Calculated properties

When TlGaCl6 (C2) is calculated with PET-MAD-S 1.6+D3(BJ) (machine-learned potential), the energy of formation is -1.2 eV/atom.

When α-tetrathiafulvalene (C6H4S4) (P21/c) is calculated with r²SCAN+D3(BJ), the volume is 14 Å³/atom. In the lab, C6H4S4 (P21/c) shows a volume of 13.85 Å³/atom (98 K, diffraction).

When La6BiSbO6 (Cm) is calculated with r2SCAN meta-GGA, the volume is 22 Å³/atom.

We ran HSE06 hybrid DFT on Nb3Mo3PbGe (R3) (+1% strain applied along the [0001] axis) and found that its calculated band gap is 0.0 eV.